Calculated properties

At the PBEsol level, rock-salt SrTe (Fm-3m) (+1.6% biaxial strain in the (001) plane, other dimensions held) shows an average nearest-neighbour interatomic distance of 3.304 angstrom, a d_min(Te–first shell) of 3.304 angstrom and a maximum distance from Te to its first-shell neighbors of 3.357 angstrom.
At the LDA level, ilmenite-type MnGeO3 (R-3) shows an electron effective mass m* of 0.31 m_e.
According to SCAN, TiSi3O8 (No. 65) (biaxial ε_∥ = -2.4%, (100) plane) has a computed smallest direct gap of 2.512 eV.
At the PBE level, SnSiO4 (I-4) (on the lattice of GeSiO4) shows an electron effective mass m* of 0.55 m_e.
At the PBEsol level, Pb2ZrNbO6 (P4/mmm) (at 12 GPa) shows a computed VBM–CBM gap of 0.00 eV.
At the PBEsol level, face-centered cubic Ti (-0.8% strain applied along the [110] axis) shows an electronic density of states near the Fermi level (within about 0.2 eV) of 1.649 states/eV per atom, a Fermi-surface average of v_F of 3.560 10⁵ m/s, a strain energy per atom of 0.585 meV atom⁻¹ and a uniaxial normal stress (compression negative) of -0.841 GPa.
At the PET-OMAD-S (machine-learned potential) level, PbSiO3 (No. 221) shows a lowest zone-center optical phonon frequency (negative if imaginary) of 133.9 cm^-1.
At the PET-OMat-S (machine-learned potential) level, In3Ga2AlN6 (P3m1) shows an atomic volume of 13.7 Å³ per atom.
At the r2SCAN+rVV10 level, Zn2HfSnO6 (R3) (at 8 GPa) (remark: doubtful) shows a hole eff. mass (directional harmonic avg.) of 2.976 m_e.
At the PBE level, ScGa3O6 (No. 146) (remark: doubtful) shows a hole eff. mass (directional harmonic avg.) of 1.952 m_e.
According to LDA, ZnSiO3 (No. 12) (+1% strain applied along the [010] axis) has an atomic volume of 9.2 Å³ per atom. When unstrained ZnSiO3 (C2/c) is measured, the volume is 11.05 Å³/atom (diffraction).
At the r2SCAN level, NaV2O5 (Pmmn) (started as Pmn21) shows an atomic volume of 12.1 Å³ per atom. Experimentally, it has a volume of 12.25 Å³/atom (295 K, diffraction).
At the PBE level, Pt2CoNiSi4 (Pm) (at 12 GPa) shows an electronic density of states near the Fermi level (within about 0.2 eV) of 0.258 states/eV per atom.
At the optB88-vdW level, TiPtSi2 (No. 31) (biaxial ε_∥ = +1.5%, (001) plane) shows an electronic density of states near the Fermi level (within about 0.2 eV) of 0.446 states/eV per atom.
According to vdW-DF-C09, Y2InGaO6 (P-3m1) has an electron effective mass m* of 0.22 m_e.
At the PBEsol level, SrCuNiAs2 (I-4m2) shows a computed VBM–CBM gap of 0.00 eV.
According to HSE06@PBE, LiNbO3 (No. 12) (biaxial ε_∥ = +0.5%, (001) plane) has a computed VBM–CBM gap of 5.64 eV. Experimentally, unstrained LiNbO3 (R3c) has a band gap of 4.0 eV (approximate value).
At the r2SCAN level, NiAs-type AlAs (P63/mmc) shows an atomic volume of 18.1 Å³ per atom. In experiments on AlAs (F-43m), the volume is 22.67 Å³/atom (diffraction).
At the PBE+U level, BaFe2SnO6 (R3) shows a computed smallest direct gap of 1.867 eV.
According to r2SCAN, K2MnF4 (No. 139) (+0.75% strain applied along the [110] axis) has a largest atomic spin magnetic moment of 4.471 μB. Experiment gives unstrained K2MnF4 (K2NiF4 type, I4/mmm) an ordered moment of 4.54 μB (single crystal, for Mn, 4.2 K, neutron scattering).
At the PBEsol level, RbSn2PCl6 (No. 123) (biaxial ε_∥ = +1.2%, (100) plane) shows a computed VBM–CBM gap of 0.00 eV.
At the r2SCAN level, GaTe (Pm-3m) shows a Fermi-surface average of v_F of 8.563 10⁵ m/s.
At the LDA (VWN) level, WSTe (R3m) (+0.75% shear strain between [0001] and [1-100]) shows a computed smallest direct gap of 1.634 eV.
At the r2SCAN level, Zr4GeSb7 (No. 6) shows a d_min(Ge–first shell) of 2.794 angstrom and a maximum distance from Ge to its first-shell neighbors of 3.080 angstrom.
According to PET-OMat-S (machine-learned potential), Rb4PtPd (No. 166) has a lowest zone-center optical phonon frequency (negative if imaginary) of 29.23 cm^-1.
At the PBEsol level, Y2AlSi2 (No. 71) shows an electronic density of states near the Fermi level (within about 0.2 eV) of 0.472 states/eV per atom.
According to LDA, CaMgH4 (P21/m) (-0.75% biaxial strain in the (010) plane) (remark: doubtful: it relaxed to a cell whose proportions differ from the given one's by over 8%) has a computed smallest direct gap of 2.763 eV.
According to PET-OMAD-S (machine-learned potential), Si3Sb4 (No. 176) (-3% strain applied along the [1-100] axis) has an atomic volume of 30.9 Å³ per atom.
According to Stillinger-Weber (force field), Cd4SSe2Te (No. 156) (P3m1 atomic arrangement with 40% mixed pairs) has an atomic volume of 28.4 Å³ per atom.
According to SevenNet-l3i5+D3(BJ) (machine-learned potential), Sr6GaN5 (No. 193) (biaxial ε_∥ = +1%, (0001) plane) has an atomic volume of 20.9 Å³ per atom. As measured, unstrained Sr6GaN5 (P63/mcm) has a volume of 20.85 Å³/atom (173 K, diffraction).
At the SevenNet-0 (machine-learned potential) level, PTaO4 (No. 63) shows a bulk modulus of 115 GPa.
According to PBE, TiAlN2 (No. 156) has an electronic density of states near the Fermi level (within about 0.4 eV) of 0.348 states/eV per atom, a spin polarization near the Fermi level of -0.42 % and a largest atomic spin magnetic moment of 0.273 μB.